First-principles data

formula, space group, system, method, result, expt.
tetragonal MgInSnPb, #99, -, BLYP, electronic DOS in a window of about ±0.2 eV centered on the Fermi energy 0.481 states/eV per atom, -
rhombohedral GaAl₄N₂As₃, #160, -, DFT (r2SCAN), electronic DOS in a window of about ±0.2 eV centered on the Fermi energy 0.057 states/eV per atom, -
tetragonal Nb₄CrCuB₄, #83, -, MACE-MPA-0 (machine-learned potential), elastic stiffness coefficient c44 186.2 GPa; ν (Hill average) 0.284; polycrystalline longitudinal elastic wave velocity vl 7.720 km s⁻¹; polycrystalline transverse sound velocity 4.240 km s⁻¹; ΘD (elastic) 623.7 K, -
thortveitite-type indium germanate, #12, -, DFT (LDA), atomic volume 12.6 Å³/atom, volume = 12.54 Å³/atom (diffraction)
triclinic SrLa₂Al₂Ge₄, #1, Cm ordering, hybrid DFT (HSE06), electronic DOS in a window of about ±0.4 eV centered on the Fermi energy 0.335 states/eV per atom, -
tetragonal AgAlSe₂ (silver aluminium selenide), #84, -, hybrid DFT (HSE06), unit-cell edge length a 6.510 Å; length of lattice vector c 6.151 Å; D_calc 3.730 g/cc; average nearest-neighbour interatomic distance 2.434 Å, "AgAlSe2 (chalcopyrite, I-42d): density = 5.07 g/cm³ (X-ray)"
L12 Pt₃Sn, -, uniaxial strain ε = +2% along [111], AM05, electronic DOS in a window of about ±0.2 eV centered on the Fermi energy 0.308 states/eV per atom; mean Fermi speed 3.043 10⁵ m/s; strain-induced change in total energy 4.016 meV atom⁻¹; stress along the uniaxial loading direction (positive for tension) 4.194 GPa, -
monoclinic La₂Zn₃Cd₅, #5, -, DFT (r2SCAN), electronic DOS in a window of about ±0.2 eV centered on the Fermi energy 0.487 states/eV per atom, -
rhombohedral CrMoF₆, #148, -, DFT (r2SCAN), magnetic moment 0.75 μB/atom, -
CdHg3S4, P-43m, on the lattice of MgHg3S4, hybrid DFT (HSE06), elastic stiffness coefficient c44 25.46 GPa; ν (Hill average) 0.386; polycrystalline longitudinal elastic wave velocity vl 3.603 km s⁻¹; polycrystalline transverse sound velocity 1.551 km s⁻¹; ΘD (elastic) 178.2 K, -
monoclinic RuCuAl₄, #12, "uniaxially strained by +3% along [100], zero transverse strain", DFT (r2SCAN), computed band gap 0.00 eV, -
Sr4ZnSi3, Pmm2, -, DFT-PBEsol, E_form -0.41 eV/atom, -